According to HSE06 hybrid DFT, Ga₂ZnGeN₄ in I4̄2m has a calculated least direct gap of 3.00 eV and a calculated band gap with spin-orbit coupling of 3.00 eV. Experiment gives Ga2ZnGeN4 (alloy, P63mc) a band gap of 3.02 eV.
According to HSE06 hybrid DFT, TiNdLiO₄ in P4/nmm (remark: 4f levels left out) has a calculated least direct gap of 4.14 eV.
At the r2SCAN+rVV10 level, Cu₃AsTe₄ in I4̄2m shows a volume of 26.1 Å³/atom.
According to the study of adsorption in HSE06+D4 (starting from r2SCAN+rVV10's structures), the (100) surface of Sr₂P₂Se₆ in P2₁/c has an adsorption energy of CO by HSE06+D4 of -0.45 eV.
According to r2SCAN+rVV10, Sc₁₀Ge₃Sb₃ in Amm2 has a calculated band gap of 0.00 eV.
At the r2SCAN+U+rVV10 level, the (011̄) surface of V₂Cu₅O₁₀ in P1̄ shows a surface energy of 0.81 J/m2.
According to r2SCAN+U, Zn2MnTa2O8 in C2/c has a shear modulus of 52 GPa and a Young's modulus of 140 GPa.
At the r2SCANh level, Zn₁₅MgAg₈B₈O₃₂ in I4̄ shows a magnetic moment of 0.00 μB/atom.
According to r2SCAN meta-GGA, rutile SnO2 in P42/mnm has a hole self-trapping energy of 0.186 eV and a depth of the self-trapped hole's level of 1.11 eV.
According to HSE06 hybrid DFT, HgCu₂Se₃ in R3m has a calculated band gap of 0.00 eV.
According to r2SCAN meta-GGA, V₄KO₁₀ in Cmcm has a shear modulus of 33 GPa and a Young's modulus of 84 GPa.
At the rev-vdW-DF2 level, LaAsS₄ in P2₁/m shows a magnetic moment of 0.00 μB/atom.
At the a learned potential, harmonic, on a structure that the potential relaxed and DFT didn't level, Nb₇FeLi₂₄O₃₂ in R3m (element: Fe) shows a lowest optical phonon at Γ (negative if imaginary) by a learned potential of 122 cm⁻¹, a highest phonon at Γ without the LO shift by a learned potential of 846 cm⁻¹, a lowest phonon among the waves that double the cell (negative if imaginary) by a learned potential of 81 cm⁻¹, a most imaginary phonon (negative, or 0 if there is none) by a learned potential of 0 cm⁻¹, a top of the phonon spectrum by a learned potential of 862 cm⁻¹ and a mean phonon frequency by a learned potential of 390 cm⁻¹.
According to r2SCAN+rVV10, the (100) surface of Sn₂Cd₂As₃P in C2 has a surface energy of 0.75 J/m2.
At the r2SCAN meta-GGA level, monoclinic Al₂SrO₄ shows a static dielectric constant of 8.8.
At the r2SCAN+rVV10 level, Ga₂AgPSe₂ in I4̄m2 shows an energy of the cheapest swap of two unlike atoms of 1.15 eV.